| Compound | Symmetry | System | Functional | Remark | Computed energy band gap [eV] | measured |
|---|---|---|---|---|---|---|
| trigonal LaAgOS | P3m1, No. 156 | sheared by +2.25% between the [1-100] and [0001] axes | PW91 | - | 0.2 | - |
| monoclinic ordered Ga0.25Al0.75N | Cm, No. 8 | (001) in-plane biaxial strain of +1% | HSE06@PBE | - | 4.7 | Ga0.25Al0.75N (alloy, wurtzite, P63mc): band gap = 5.25 eV (film, 300 K, deep-UV photoluminescence) |
| monoclinic PbGe3 | C2/m, No. 12 | at the lattice parameters of SnGe3 | GGA-PBE | - | 0.0 | - |
| hexagonal CoP | P63/mmc, No. 194 | - | LAK | - | 0.0 | - |
| tetragonal ScTaO4 | P-4m2, No. 115 | - | WC | - | 2.6 | - |
| trigonal ordered InP0.25As0.25Sb0.5 | P3m1, No. 156 | - | r²SCAN | - | 0.0 | - |
| InAl2Sb3 | P3m1 | - | GW (G0W0 from PBE) | - | 1.2 | - |
| LiNbN2 | R-3m | - | PBE0@PBE | - | 2.6 | - |
| orthorhombic HfNb2N3 | Immm, No. 71 | at the lattice parameters of HfZr2N3 | GGA-PBE | - | 0.0 | - |
| tetragonal Cd2Au | I4/mcm, No. 140 | - | GGA-PBE | - | 0.0 | - |
| CdMnSeTe | I-4m2 | - | GGA-PBE | not the ground state; doubtful: the gap is so narrow that the bands may be crossed or inverted | 0.1 | - |
| cubic NaCaIn3P4 | P-43m, No. 215 | at the lattice parameters of NaSrIn3P4 | HSEsol | - | 0.8 | - |
| orthorhombic ordered ScGe0.5Si0.5 | Amm2, No. 38 | (001) in-plane biaxial strain of +1% | GGA-PBEsol | - | 0.0 | - |
| monoclinic GaAl2As3 | Cm, No. 8 | ordered Cm structure with 39% unlike-atom pairs | r²SCAN | - | 1.8 | - |
| monoclinic ordered CdBiS2I0.5Br0.5 | Cm, No. 8 | (001) in-plane biaxial strain of +2.4% | optB88-vdW | - | 1.7 | - |
| monoclinic ordered MgGe0.5Si0.5N2 | Pc, No. 7 | -1.6% uniaxial deformation along [100] | GGA-PBEsol | - | 3.4 | - |
| orthorhombic Ge2N2O | Cmc21, No. 36 | -0.5% uniaxial deformation along [001] | PBE0@PBE | - | 5.1 | - |
| trigonal AlBN2 | P3m1, No. 156 | (0001) in-plane biaxial strain of -2.4% | LDA | - | 3.6 | - |
| orthorhombic ordered Ta0.75Nb0.25C | Cmmm, No. 65 | (001) in-plane biaxial strain of +3% | GGA-PBEsol | - | 0.0 | - |
| wurtzite CdS | P63mc | started as wurtzite | GGA-PBEsol | - | 1.1 | band gap = 2.4 eV (295 K) |
| monoclinic HfNbSi2O8 | P2, No. 3 | - | GGA-PBEsol | - | 0.0 | - |
| Ti2SnSiO8 | Pmmm | - | GGA-PBE | - | 1.4 | - |
| monoclinic ordered Zr0.25Ti0.75Si0.75Ge0.25 | Pm, No. 6 | - | rSCAN | - | 0.0 | - |
| 2H-AlCuO2 | P63/mmc | at 3 GPa | GW (G0W0 from PBE) | - | 3.0 | - |